Computed values

- Ba2BiIrO6 [R-3]: r2SCAN maximum atomic magnetic moment μ$_{max}$ 0.85 μ_B, μ_0M_s 0.00 T, energy gain of the FM state over the most stable alternative spin configuration -3 meV per magnetic atom
- Na3AlF6 [P21/c]: r²SCAN+rVV10 average volume per atom 11.2 Å3/atom; vs measured: volume = 11.72 Å³/atom (diffraction)
- orthorhombic Hf3 N1 Pt1 [Pnma]: r2SCAN heat of formation -1.32 eV/atom
- Y3Cu2In3 [P-62m]: r²SCAN+rVV10 density 6.79 g/cc, E$_{hull}$ (compound itself excluded from the hull) 51 meV per atom, cohesive energy 4.14 eV/atom, density of states at the Fermi energy 0.53 per eV per atom
- monoclinic Ba4 Bi3 O12 Pb1 [C2/m]: r²SCAN, from the Fermi surface mean intraband plasma frequency 2.36 eV
- tetragonal Mn2 Pd9 Sc1 [P4/mmm]: r²SCAN, with independent particles thin-film extinction coefficient (k) at λ = 365 nm 2.75, index of refraction of the film at 365 nm 2.24
- rhombohedral Cr1 O6 Sc3 [R$\bar{3}$]: r2SCAN (remark: the magnetic order is undecided) maximum atomic magnetic moment μ$_{max}$ 2.43 μ_B, μ_0M_s 0.00 T, energy gain of the FM state over the most stable alternative spin configuration -1 meV per magnetic atom
- hexagonal Fe1 Ge1 Sc1 [P$\bar{6}$2m]: r2SCAN heat of formation -0.57 eV/atom
- MnSiO$_3$ clinopyroxene: r²SCAN+U heat of formation -2.71 eV/atom; vs measured: MnSiO3 (P-1): formation enthalpy = -302 kcal/mol (298 K)
- Sc3Hf4N8 [C2/m]: r2SCAN electron–phonon coupling constant times mean square phonon energy in r2SCAN 656 meV², logarithmic moment ω$_{log}$ of the Eliashberg spectral function at the r2SCAN level 35.6 meV
- Ba4Nb2O9 [P63/m]: r2SCAN density 5.49 g/cc, cohesive energy 6.25 eV/atom
- BaIn2Te4 [Cccm]: strained cells' levels (r²SCAN, without spin-orbit coupling) conduction-band deformation potential 0.9 eV
- LuAM (Lu$_4$Al$_2$O$_9$): the Bethe-Salpeter equation for an X-ray absorption spectrum (on r²SCAN's bands) (remark: at one of O's 9 sites) BSE-calculated cross-section σ at the first peak of the oxygen K-edge NEXAFS spectrum 1.66 Mb
- hexagonal Al1 Se1 [P6$_3$/mmc]: Boltzmann equation in r²SCAN+rVV10 wave-like tunneling fraction of the lattice thermal conductivity at room temperature from the Boltzmann transport equation with r2SCAN 0.00 %, lattice thermal conductivity anisotropy κ$_{max}$/κ$_{min}$ at room temperature (dispersion-corrected r2SCAN) 17.7, smallest principal value of the lattice thermal conductivity tensor at room temperature from the Boltzmann transport equation with r²SCAN 1.99 W m-1 K-1, average frequency-normalised phonon broadening at room temperature from r2SCAN including dispersion interactions 0.6 %, directionally averaged lattice thermal conductivity κ$_L$ at room temperature from the r2SCAN phonon BTE 24.10 W m-1 K-1
- monoclinic As4 Ca2 Si2 Sr1 [C2/c]: r2SCAN average volume per atom 25.0 Å3/atom
- monoclinic Ca1 S8 V4 [Cm]: HSE06 computed energy band gap 0.89 eV
- rhombohedral Pb1 Se2 [R$\bar{3}$m]: HSE06 computed energy band gap 0.00 eV
- tetragonal Fe2 Si2 Y1 [I4/mmm]: r²SCAN+rVV10, from the optical spectrum intraband plasma frequency 3.95 eV
- Mg3BN3 [P63/mmc]: HSE06 computed energy band gap 2.53 eV
- tetragonal Ta8 Tc1 [I4/mmm]: r²SCAN+rVV10 magnetic moment 0.00 μB/atom
- tetragonal Be1 Cd4 Se5 [I$\bar{4}$]: an independent-particle absorption spectrum (r²SCAN, shifted to G0W0's gap) theoretical maximum solar cell efficiency for a film 30 nm thick 4.54 %, computed optical absorption edge minus bandgap 0.03 eV, optical anisotropy Δn (589 nm) 0.008, refractive index at 589 nm 2.64
- orthorhombic B3 Nb1 Ta1 [Cmcm]: r2SCAN density 10.16 g/cc, E$_{hull}$ (compound itself excluded from the hull) -4 meV per atom, cohesive energy 7.41 eV/atom, density of states at the Fermi energy 0.26 per eV per atom
- hexagonal Al1 Pb3 Zr5 [P6$_3$/mcm]: r2SCAN density 9.15 g/cc, E$_{hull}$ (compound itself excluded from the hull) -26 meV per atom, cohesive energy 4.95 eV/atom, density of states at the Fermi energy 0.63 per eV per atom
- CaGeO$_3$ wollastonite [P$\bar{1}$], wavelength: 193, thickness: 2000, diameter: 50, bias: 3, gap: HSE06, bands: semilocal, electron mobility: 32: a photodiode's simulation (drift-diffusion from r²SCAN and HSE06, with an input set by hand) (remark: with an input set by hand) photodiode 3 dB bandwidth 2.58 GHz, QE (λ = 193 nm) 100 %, efficiency-bandwidth product 2.58 GHz, saturation photocurrent per unit area 171.0 A/cm²
- tetragonal Tc1 Zn3 Zr4 [P4/mmm]: r2SCAN density 7.49 g/cc, E$_{hull}$ (compound itself excluded from the hull) 1 meV per atom, cohesive energy 4.56 eV/atom, density of states at the Fermi energy 0.45 per eV per atom
- monoclinic ordered CuAlTe$_{0.5}$Se$_{1.5}$(110) [C2]: r²SCAN+rVV10 E$_{surf}$ 0.60 J m⁻²
- Ho2Al3Si2 [C2/m], (11-2) surface: r2SCAN work function 3.87 eV
- orthorhombic Ni5 Sr2 Zn5 [Cmmm]: r2SCAN magnetic moment 0.00 μB/atom
- hexagonal Ge1 N2 Sc3 [P6$_3$/mmc], temperature: 300: Boltzmann equation in the hybrid HSE06 (remark: without scattering by electrons; metallic, and in good metals electrons carry most of the heat; the lattice part leaves out scattering by electrons, so may be too high) mean phonon thermal conductivity at room temperature from Boltzmann transport with the HSE06 hybrid functional 9.04 W m-1 K-1, lattice contribution to the thermal conductivity at room temperature, minimized over direction (Boltzmann equation, HSE06 hybrid functional) 7.40 W m-1 K-1, lattice thermal conductivity anisotropy ratio κ$_{max}$/κ$_{min}$ at room temperature (BTE, HSE06) 1.33
- tetragonal ordered In$_{0.5}$Ga$_{0.5}$Bi [P$\bar{4}$m2]: r²SCAN+rVV10 bulk modulus K 37 GPa
- pyrochlore La2Hf2O7 [Fd-3m]: PBEsol (remark: without LO-TO splitting) highest-frequency Γ mode without LO–TO splitting 747 cm⁻¹; vs measured: highest zone-centre phonon = 755 cm⁻¹ (pyrochlore, powder, highest Raman-active mode, F2g, Raman spectroscopy)
- orthorhombic Si4 Sr3 [Immm]: r2SCAN heat of formation -0.48 eV/atom